First-principles data

Crystal, Symmetry, System, measured, Functional, Remark, Calculated min. direct gap [eV]
LiGaAsCl, I212121, 3 GPa, -, HSE06@PBE, "doubtful: the step to a band edge, which was taken from another method's bands, may not hold here", 1.770
ordered In0.25Al0.75N, Cm, +1% strain applied along the [001] axis, -, DFT (PBEsol), -, 2.168
Ga2InP2As, P3m1, 6 GPa, -, PBE0@PBE, -, 2.094
ordered GeS0.5Se0.5, Pmn21, -, "GeS0.5Se0.5 (alloy, Pnma): smallest direct gap 1.38 eV (polarised absorption and photoreflectance)", DFT-LDA, -, 0.992
Ta3NbO10, Amm2, "-3.6% biaxial strain in the (001) plane, other dimensions held", -, HSE06@PBE, -, 5.028
LaYTa2O8, P2, sheared by +4.5% between the [010] and [100] axes, -, HSE06@PBE, -, 6.105
beta-gallium(II) sulfide, P63/mmc, +1.6% (0001) biaxial strain, "unstrained GaS (P63/mmc): smallest direct gap 2.83 eV (single crystal, 298 K, peak position, possibly excitonic, reflection peak)", PBE+D3(BJ), -, 1.260
ordered Si0.5Sn0.5, I212121, -, -, HSE06@PBE, -, 0.740